First-principles data

* ScZn$_{2}$LiO$_{4}$ [Aem2, No. 39]: r²SCAN hole eff. mass (directional harmonic avg.) 2.775 mₑ, relative energy E$_{rel}$ (reference: I-42m ordering) 13.02 meV per atom
* Sn$_{2}$H$_{2}$Cl$_{4}$ [P2$_{1}$/c, No. 14]: PET-OMat-S (machine-learned potential) (remark: doubtful: it includes the strain energy of another functional's geometry) formation enthalpy -0.65 eV/atom
* Y2Sc2BiS3 [Cmmm]: PET-MAD-S 1.6 (machine-learned potential) lowest zone-center optical phonon frequency (negative if imaginary) 65.26 cm^-1
* beta-CuCNS [R3m], -2% biaxial strain in the (10-10) plane: HSE06 calculated minimum direct band gap 3.415 eV [observed: CuCNS (rhombohedral beta-CuCNS, R3m): smallest direct gap = 3.84 eV (film, UV-vis absorption)]
* CsCl-type InRh [Pm-3m, No. 221], +3% biaxial strain in the (001) plane, other dimensions held: PBEsol calculated band gap 0.00 eV
* IrNbGe [P-42m, No. 111]: GAM formation enthalpy 0.01 eV/atom
* lanthanum lutetium oxide [R-3c, No. 167]: PBEsol (remark: without LO-TO splitting) highest phonon wavenumber at q = 0 (without LO–TO splitting) 654 cm^-1
* FeRhAl2 [P4/mmm]: LDA calculated band gap 0.00 eV
* Al$_{3}$NiIn$_{3}$Ge$_{2}$ [P-62m, No. 189]: MACE-MPA-0 (machine-learned potential) Hill shear modulus 8.64 GPa, modulus of elasticity (Hill average) 24.76 GPa, elastic modulus C$_{11}$ 73.76 GPa, elastic modulus C$_{12}$ 68.52 GPa, elastic modulus C$_{13}$ 44.54 GPa, elastic modulus C$_{33}$ 90.40 GPa
* Co4CuPt3 [Cm]: PBEsol calculated density 14.66 g/cm3, average nearest-neighbor distance 2.439 angstrom, lattice constant a 5.216 angstrom, length of lattice vector b 7.973 angstrom, unit-cell edge length c 4.995 angstrom, lattice angle β of the conventional cell 105.3 °
* ordered Cs$_{1.5}$Rb$_{0.5}$Se [P-4m2, No. 115]: B3PW91 calculated minimum direct band gap 3.080 eV
* I$_{2}$Br [C2, No. 5], +0.5% uniaxial strain along [100]: DD-r2SCANH (remark: doubtful: differences from other cells or methods may come from unequal k-meshes, smearings or other settings) calculated minimum direct band gap 2.506 eV
* NiFe$_{3}$Cu$_{4}$ [P-4m2, No. 115]: OFR2 DOS near E$_{F}$ (about ±0.2 eV) 0.579 states/eV per atom, spin polarisation near the Fermi level -43.86 %, largest local spin magnetic moment μ$_{spin}$ 2.720 μB
* Mn2As2O7 [C2/m], spins ferromagnetic: HSE06 (remark: doubtful: it includes the strain energy of another functional's geometry) formation enthalpy -1.64 eV/atom
* manganese diboride [P6/mmm, No. 191]: PBEsol+DMFT maximum PM-phase persistent d-shell moment 1.552 μB, maximum instantaneous local moment of a d shell 2.323 μB
* MnFe15 [Pm-3m]: vdW-DF2 formation enthalpy 0.01 eV/atom